Task: estimate the TASK result for rubidium lithium zirconium sulfide (Rb2Li2ZrS4) (C222).
Answer: orientationally averaged effective hole mass (harmonic average) 1.331 m0

Task: estimate the PET-MAD-S 1.6 (machine-learned potential) result for calcium magnesium selenide (CaMg5Se6) (C2/m).
Answer: volume 21.5 Å^3/atom

Task: estimate the DFT-HSE06 result for Sb4 Sc5 Se1 (I4/m) (at the lattice parameters of Sc5Sb4Te).
Answer: density of states within about 0.2 eV of the Fermi energy 0.217 states/eV per atom

Task: estimate the DFT-r2SCAN result for WPd6Ga (P4/mmm) (+2% biaxial strain in the (100) plane).
Answer: volume 15.1 Å^3/atom

Task: estimate the DFT-HSE06 result for As1 Cl6 Li2 Rb1 (R-3).
Answer: theoretical minimum direct band gap 4.551 eV and orientationally averaged effective hole mass (harmonic average) 4.083 m0

Q: What does M06 give for Ag2 S1 Se3 Si1 Zn1 (Cm) (at the lattice parameters of Ag2CdSiSSe3)?
A: The theoretical minimum direct band gap is 1.842 eV.

Task: estimate the DFT-r2SCAN result for HfNbCoSi2 (C2/m) (-1.5% biaxial strain in the (010) plane).
Answer: cell length a 9.479 angstrom, b lattice parameter 3.872 angstrom, unit cell dimension c 9.052 angstrom, ρ_calc 8.869 g/cc, ⟨d_NN⟩ 2.393 angstrom and minimum distance from Si to its nearest neighbors 2.220 angstrom

Task: estimate the r²SCAN+SOC result for Sr4Hg3Ga intermetallic (Pmm2).
Answer: ΔE_f -0.58 eV per atom

Task: estimate the DFT-HSE06 result for CoIr intermetallic (P3m1).
Answer: net spin moment 1.20 μ_B/atom

Task: estimate the DFT-r2SCAN result for MgZn5STe3Se2 (Pm).
Answer: ΔE_f -0.78 eV per atom

Q: What does EAM (force field) give for TiPdPb (F-43m)?
A: The bulk modulus is 92 GPa.

Q: What does rSCAN give for silicon disulfide (SiS2) (I-42d) (pressure: 6 GPa)?
A: The orientationally averaged effective hole mass (harmonic average) is 0.966 m0.

Task: estimate the DFT-PBEsol result for As1 Na6 P1 S8 (Pm) (-1% [001] uniaxial strain).
Answer: volume 26.1 Å^3/atom

Task: estimate the rev-vdW-DF2 result for In2 Mg2 S3 Te2 (P-3m1).
Answer: ΔE_f -0.86 eV per atom

Task: estimate the HSE06+D3(BJ) result for Ag1 P2 S6 V1 (P2/c).
Answer: net spin moment 0.20 μ_B/atom

Q: What does DFT-r2SCAN give for lanthanum dititanate (La2Ti2O7) (C2/m)?
A: The cell length a is 7.475 angstrom, the b lattice parameter is 9.589 angstrom, the unit cell dimension c is 5.164 angstrom, the ρ_calc is 4.441 g/cc, the ⟨d_NN⟩ is 1.926 angstrom and the β (conventional cell) is 101.2 °.
Measurements on La2Ti2O7 (P21) find a density of 5.6 g/cm³.

Task: estimate the DFT-r2SCAN result for tetragonal rutile tin dioxide.
Answer: Debye temperature derived from elastic moduli 548.5 K
As measured, it has a Debye temperature of 563 K (rutile).

Task: estimate the DFT-HSE06 result for α-V2O5 (Pmmn) (+1.5% shear strain between [001] and [010]) (remark: doubtful: it relaxed to a cell whose proportions differ from the given one's by over 8%).
Answer: theoretical band gap E_g 3.65 eV
Measurements on unstrained V2O5 (Pmmn) find a band gap of 2.34 eV.

Task: estimate the HSE12s result for cobalt copper nitride (Co7CuN2) (P4/mmm).
Answer: theoretical band gap E_g 0.00 eV

Q: What does CHGNet 0.3.0 (machine-learned potential) give for magnesium copper fluoride (MgCu2F6) (P-31m) (remark: without LO-TO splitting)?
A: The top zone-centre optical mode is 451 1/cm.

Task: estimate the r²SCAN+D3(BJ) result for Al1 In1 S2 Se1 (Cmc21) ((010)-plane biaxial strain: +3%, cell clamped out of plane).
Answer: CBM effective mass 0.27 m0

Q: What does DFT (LDA) give for Al4 C1 N3 Ti8 (P-3m1) (-2% [1-100] uniaxial strain)?
A: The theoretical band gap E_g is 0.00 eV.

Task: estimate the DFT-r2SCAN result for AuZrP2 (P4/nmm) (on the lattice of CuZrP2).
Answer: ⟨d_NN⟩ 2.596 angstrom and ⟨d⟩ from the Au site to its 8 NNs 2.601 angstrom

Q: What does DFT (LDA) give for cubic cesium lead chloride (Pm-3m) (+1% [110] uniaxial strain)?
A: The volume is 33.4 Å^3/atom.
As measured, unstrained CsPbCl3 (Pm-3m) has a volume of 35.22 Å³/atom (diffraction).

Q: What does MS2 give for calcium indium aluminum fluoride (CaInAlF6) (P312) (remark: doubtful: it includes the strain energy of another functional's geometry)?
A: The ΔE_f is -3.20 eV per atom.

Task: estimate the DFT-HSE06 result for wurtzite MgS (P63mc) (started as wurtzite).
Answer: volume 22.6 Å^3/atom
In experiments on MgS (Fm-3m), the volume is 17.61 Å³/atom (diffraction).

Task: estimate the rVV10 result for C10H8BF2N2 (P-1).
Answer: volume 9.5 Å^3/atom

Task: estimate the DFT-r2SCAN result for ordered In0.8Al0.2P0.4Sb0.6 (C2).
Answer: volume 29.7 Å^3/atom

Task: estimate the DFT-PBEsol result for Rh3Ni5 intermetallic (I-4m2).
Answer: theoretical band gap E_g 0.00 eV

Q: What does DFT-PBEsol give for Cu2NiSn intermetallic (P4/mmm)?
A: The C13 is 118.3 GPa, the C33 is 207.6 GPa, the C44 is 64.64 GPa, the Poisson's ratio (Voigt–Reuss–Hill average) is 0.342, the isotropic aggregate V_P is 4.852 km s⁻¹ and the S-wave velocity of the polycrystalline material is 2.376 km s⁻¹.

Task: estimate the DFT-PBEsol result for Ca1 Cl4 I2 Rb1 V1 (C2) (AFM, alternating (001) planes).
Answer: largest single-site spin moment (m_max) 1.853 Bohr magnetons and energy relative to the ferromagnetically initialized configuration 0.07 meV per V atom

Q: What does r²SCAN+SOC give for barium iridium oxide (Ba2IrO4) (I4/mmm) (+2% equibiaxial strain in (001))?
A: The density of states within about 0.2 eV of the Fermi energy is 0.484 states/eV per atom, the E(ε) − E(0) is 10.21 meV atom⁻¹ and the avg. in-plane stress (+ = tension) is 4.969 GPa.